Computed values

With DFT (LDA), we obtain for a two-dimensional (2D) nanosheet of MoSSe an electron affinity of 4.24 eV.
Calculations on La2Ag4ZnPb [R-3m] with PET-OMAD-S (machine-learned potential) yield an atomic volume of 22.6 Å³ per atom.
Calculations on a two-dimensional (2D) nanosheet of MoW2Ti2S10 (with the lattice vectors of Nb2W2MoS10) with optB88-vdW yield an electron affinity of 6.25 eV.
With AM05, we obtain for a sheet of MoSeTe (+2.4% biaxial strain in its plane) a calculated band gap of 1.06 eV.
Calculations on γ-Sn3N4 (pressure: 6 GPa) with PBE0@PBE yield a calculated E_g^dir of 2.556 eV. Experiment gives Sn3N4 (γ, spinel, Fd-3m) at ambient pressure a band gap of 1.6 eV (direct, approximate).
With PBE+D3, we obtain for AlBNAs [P-6m2] (pressure: 1.5 GPa) a calculated band gap of 0.00 eV.
With MACE-MPA-0 (machine-learned potential), we obtain for Co2RuPdSi8 [Pmm2] a bulk modulus K of 161 GPa.
With DFT-PBE, we obtain for tetragonal TiCaO3 (under uniaxial strain of +2.25% in the [100] direction) an atomic volume of 11.6 Å³ per atom. Experimentally, unstrained TiCaO3 (I4/mcm) has a volume of 11.76 Å³/atom (298 K, diffraction).
With CHGNet 0.3.0 (machine-learned potential), we obtain for rock-salt ZnO [Fm-3m] (shear strain of +4.5% between the [110] and [001] directions) a ΔE vs. the undeformed cell of 4.412 meV atom⁻¹ and a σ_shear of 3.272 GPa.
With PET-MAD-S 1.6 (machine-learned potential), we obtain for γ-Ge3N4 [Fd-3m] (remark: without LO-TO splitting) a highest phonon wavenumber at q = 0 (without LO–TO splitting) of 846 cm^-1. In experiments on it, the highest zone-centre phonon is 856 cm⁻¹ (powder, Raman spectroscopy).
With PBEsol+D3, we obtain for Na2SiO3 [Cmc21] an electron band mass of 0.47 m_e.
Calculations on FeSr2I6 [Fm-3m] with DFT (LDA) yield a cell length a of 10.42 angstrom, a calculated density of 5.833 g/cm3 and an average nearest-neighbor distance ⟨d_NN⟩ of 2.786 angstrom.